First-principles data

HfZr<sub>3</sub>C<sub>2</sub>N<sub>2</sub> (space group Pmmm) (on the lattice of HfTi3C2N2) was studied in PBEsol, where its electronic density of states near the Fermi level (within about 0.2 eV) equals 0.230 states/eV per atom.

Within OFR2, Mg<sub>2</sub>ZrAu<sub>4</sub>Ge (space group P4/mmm) is found to have a cell volume per atom of 18 Å³ per atom.

Within r2SCAN, tetragonal indium monotelluride (space group I4/mcm) is found to have a cell volume per atom of 33 Å³ per atom. Experimentally, InTe (Fm-3m) has a volume of 29.22 Å³/atom (diffraction).

RbNa2As (space group Fm-3m) was studied in vdW-DF3-opt1, where its second-order elastic constant C<sub>44</sub> equals 11.03 GPa, its Poisson's ratio (Voigt–Reuss–Hill average) equals 0.272, its longitudinal wave velocity of the polycrystalline aggregate equals 3.438 km s⁻¹, its v<sub>t</sub> (polycrystal) equals 1.926 km s⁻¹ and its elastic Debye temperature θ<sub>D</sub> equals 215.8 K.

TeP<sub>2</sub>O<sub>6</sub>F<sub>2</sub> (space group P-3) (+0.5% biaxial strain in the (0001) plane) was studied in r2SCANh, where its calculated E<sub>g</sub>^dir equals 4.986 eV.

Ca<sub>2</sub>Zn<sub>3</sub> (space group P-3m1) was studied in vdW-DF-cx, where its formation energy from the elements equals -0.1 eV/atom.

LaPb<sub>2</sub> (space group I4<sub>1</sub>/amd) was studied in r2SCAN+rVV10, where its calculated energy band gap equals 0.0 eV.

Cd<sub>3</sub>Te<sub>2</sub>Cl<sub>2</sub> (space group I2<sub>1</sub>3) was studied in PET-MAD-S 1.6 (machine-learned potential) (remark: without LO-TO splitting), where its highest optical phonon frequency at Γ equals 192 cm-1.

N (space group C2/c) (+2% uniaxial strain along [001]) was studied in revPBE0, where its calculated energy band gap equals 10.4 eV. Experimentally, N2 (Pa-3) has an optical gap of 8.5 eV (film, 6 K, VUV absorption).

Within vdW-DF2, Co<sub>4</sub>Ni<sub>4</sub>As<sub>3</sub>P (space group I4mm) is found to have a calculated energy band gap of 0.0 eV.

Zr<sub>3</sub>V<sub>3</sub>N<sub>4</sub> (space group R32) was studied in r2SCAN, where its electronic density of states near the Fermi level (within about 0.2 eV) equals 0.583 states/eV per atom.

Within PBEsol, Fe<sub>2</sub>Pd<sub>3</sub>Ag (space group P4/mmm) is found to have an electronic density of states near the Fermi level (within about 0.4 eV) of 0.743 states/eV per atom, a spin polarization ratio near the Fermi energy of -52.51 %, a highest Γ-point phonon frequency of the simulation cell of 255.8 cm-1 and a highest spin moment of any atom of 2.998 μ_B.

Within OFR2, BaMg<sub>6</sub>Al<sub>2</sub> (space group P4/mmm) is found to have a formation energy from the elements of -0.1 eV/atom.

Within rSCAN, Ni<sub>2</sub>AuAl (space group P4/mmm) (on the lattice of Ni2AuGa) (remark: doubtful: the average over energy may be far from the value at the Fermi level itself, and can even change the other way) is found to have an electronic density of states near the Fermi level (within about 0.2 eV) of 0.324 states/eV per atom.

Within B1WC, InAlGa2P4 (space group Pmm2, orthorhombic) is found to have a calculated energy band gap of 2.2 eV.

Within PBEsol, kesterite CZTSe (space group I-4) (remark: without LO-TO splitting) is found to have a highest optical phonon frequency at Γ of 222 cm-1. Experiment gives it a highest zone-centre phonon of 236 cm⁻¹ (powder, Raman).